Simulation summary

TASK gives the (11-20) surface of CdInSbSe (space group R3m) (11.2 Å film) a calculated band gap of 1.8 eV.

PBEsol gives Rh$_3$MnHf$_4$ (space group P4/mmm, tetragonal) a lattice constant a of 3.213 Å and a lattice constant c of 12.72 Å.

r²SCAN predicts that the Sb$_{\mathrm{Sn}}$ defect (next to 3 S, 2 Se and 1 Te) in Sn$_4$S$_3$Se$_2$Te$_3$ (space group Cm, monoclinic) (1 of 8 replaced) has a lattice constant a of 13.26 Å, a lattice constant b of 8.064 Å, a lattice constant c of 7.732 Å, a mean distance from the doped site to its 6 nearest neighbours of 2.745 Å and a change in volume per atom of 0.140 %.

HSE06 gives AlAg$_2$ (space group P2$_1$/m, monoclinic) a calculated band gap of 0.0 eV.

r²SCAN predicts that NbCrN (space group P4/nmm) has a lattice constant a of 3.010 Å and a lattice constant c of 7.351 Å. In experiments on NbCrN (P4/nmm), a = 3.029, c = 7.36 Å (powder X-ray diffraction).

HSE06 gives a (110)-oriented CuCo$_2$Nb surface (space group Fm-3m, cubic) (4.1 Å thick film) a work function of 4.3 eV.

PBEsol gives Pb$_2$AcNaS$_4$ (space group I4/mmm, tetragonal) a bulk modulus of 54 GPa.

PET-MAD-S 1.6 (machine-learned potential) predicts that Au8Ag2InSn (space group C2/m) has a transverse speed of sound in a polycrystal of 0.862 km/s and an elastic Debye temperature of 110.6 K.